Within HSE, a (110)-oriented surface of PbO2 in C2/m (8.8 Å film) is found to have an electron affinity of 6.43 eV.

Within HSE, SnIrRuMg in F-43m (remark: doubtful: it includes the strain energy of another functional's geometry) is found to have a ΔEf of -0.47 eV atom⁻¹.

The (11-20) surface of Ti2InN in R-3m (6.1 Å film) was studied in PET-OMat-S (machine-learned potential), where its surface formation energy equals 1.73 J/m2.

Within r2SCAN+rVV10, B substituting for N in Ti3InN in R-3m (1 in 7) is found to have a ΔE_sub of 2.40 eV.

Within r²SCAN, NiTa2O6 in P42/mnm is found to have a length of lattice vector a of 4.731 angstrom and a length of lattice vector c of 9.101 angstrom. In the lab, it shows a = 4.722, c = 9.15 Å (diffraction).

A neutral vacancy on the Cd sublattice (site 4 of 4) in Zn4Cd4S7Te in Pm (32-atom cell) was studied in HSE, where its calculated widest gap in the density of states around EF equals 1.738 eV and its calculated E_LUMO − E_HOMO equals 0.000 eV.

Within DFT-LDA, CuPtBa2 in R3m (remark: doubtful) is found to have an average Fermi velocity of 3.101 10⁵ m/s.

A neutral F interstitial in K3GeSe3 in C2/m (28-atom cell) was studied in GGA-PBEsol, where its total spin magnetic moment of the cell equals 1 Bohr magnetons and its maximum local spin moment equals 0.217 Bohr magnetons.

A neutral Ag vacancy in Ba8RhPtAg2 in P2/m (24-atom cell, from the pure elements) was studied in MACE-MPA-0 (machine-learned potential), where its ΔEf equals 0.35 eV.

Within r²SCAN, a (100)-oriented surface of Zn4ZrHf in Immm (6.4 Å film) is found to have an E_vac − EF of 4.47 eV.

Within BEEF-vdW, a Te substitutional on P in Ga3N2P in Imm2 (1 in 5) is found to have a calculated E_LUMO − E_HOMO of 0.000 eV.

Within HSE, a (010)-oriented surface of CdK2CsF5 in Immm (9.6 Å film) is found to have a calculated smallest valence-to-conduction band gap at the same k-point of 5.179 eV.

Within DD-RSH-CAM, a neutral vacancy on the O sublattice (3-fold site) in WHg2O4 in C2/c (28-atom cell) is found to have a calculated widest gap in the density of states around EF of 2.739 eV and a calculated E_LUMO − E_HOMO of 2.739 eV.

A neutral vacancy on the Sc sublattice (next to 2 Ir) in In4PtIrSc2 in Amm2 (24-atom cell, from the pure elements) was studied in rMS-RPBEl (remark: doubtful: it includes the strain energy of another functional's geometry), where its ΔEf equals 2.85 eV.

Within r2SCAN+SOC, a Ta substitutional on Ca in Al4IrCaSi2 in P4/mmm (1 in 4) is found to have a D(E) averaged from about 0.4 eV below to about 0.4 eV above EF of 0.309 states/eV per atom.

Within optB88-vdW, a neutral Ru-on-La antisite defect in ZnRu2YLa in Imm2 (30-atom cell) is found to have a D(E) averaged from about 0.4 eV below to about 0.4 eV above EF of 0.770 states/eV per atom.

A neutral F interstitial in HfTe2 in P-3m1 (under -2.4% of biaxial strain in the (0001) plane, 27-atom cell, Hf-rich) was studied in PET-MAD-S 1.6 (machine-learned potential) (remark: doubtful: it includes the strain energy of another functional's geometry), where its ΔEf equals -1.92 eV.

Within r²SCAN, a (10-10)-oriented surface of Ag2RhMg6 in P-3m1 (8.0 Å film) is found to have a surface formation energy of 0.98 J/m2.

A (11-20)-oriented film of ScKSe2 (about 14 Å thick (on the ordered crystal's own axes), with Cs for the outermost K) was studied in GGA-PBEsol, where its E_vac − E_VBM equals 3.62 eV.

Al2In2P3As in P3m1 was studied in DD-r2SCANH, where its calculated widest gap in the density of states around EF equals 2.354 eV and its calculated E_LUMO − E_HOMO equals 2.354 eV.

A (001)-oriented surface of RhHfAs in Pnma (11.3 Å film) was studied in MGGAC, where its D(E) averaged from about 0.2 eV below to about 0.2 eV above EF equals 0.350 states/eV per atom.

Within HSE, Sc substituting for Ca (next to 4 As and 6 Pt) in CaPtAs in Pmc21 (1 in 8) is found to have a ΔE_sub of 0.10 eV.

Within r²SCAN, Pd7SeTe8 in P3m1 (close pair) is found to have a D(E) averaged from about 0.4 eV below to about 0.4 eV above EF of 0.533 states/eV per atom and a pair binding energy (negative = bound) of -0.215 eV.

Cu4Hg2SnGeS8 in Amm2 was studied in r²SCAN, where its density equals 5.553 g/cm3, its mean nearest-neighbour (NN) spacing equals 2.331 angstrom, its length of lattice vector a equals 7.850 angstrom, its lattice constant b equals 7.848 angstrom, its length of lattice vector c equals 10.71 angstrom and its Sn–neighbour distance averaged over the 4 closest atoms equals 2.423 angstrom.

Within r²SCAN, a (100)-oriented surface of C11b MoGe2 (4.9 Å film) is found to have a mean nearest-neighbour (NN) spacing of 2.520 angstrom, a slab thickness d between the centres of the outermost atoms of 3.526 angstrom and a minimum interatomic distance of 2.307 angstrom.

An In substitutional on Pt (next to 6 Te) in mitrofanovite Pt3Te4 (1 in 12) was studied in r2SCAN+D3(BJ)-ATM, where its D(E) averaged from about 0.4 eV below to about 0.4 eV above EF equals 0.365 states/eV per atom.

Within HSE, a (100)-oriented surface of Al2Hf3 in P42/mnm (11.2 Å film) is found to have a calculated band gap of 0.00 eV.

Within GGA-PBEsol, a (010)-oriented surface of Hf2YCa3As6 in C2/m (5.9 Å film) is found to have a surface formation energy of 1.32 J/m2.

Within r2SCAN+SOC, WTa4 in I4/m is found to have a D(E) averaged from about 0.2 eV below to about 0.2 eV above EF of 1.025 states/eV per atom.

Within PET-OMat-S (machine-learned potential), Sc3SiSe2 in C2/c is found to have an average volume per atom of 20.6 Å^3/atom.

A (11-20)-oriented surface of Sc2SeS in P63/mmc (3.7 Å film) was studied in r²SCAN, where its E_vac − EF equals 3.73 eV.

Within HSE, a (10-10)-oriented surface of Ni3Pd3Ge2Si in P-62m (10.7 Å film) is found to have a calculated band gap of 0.00 eV.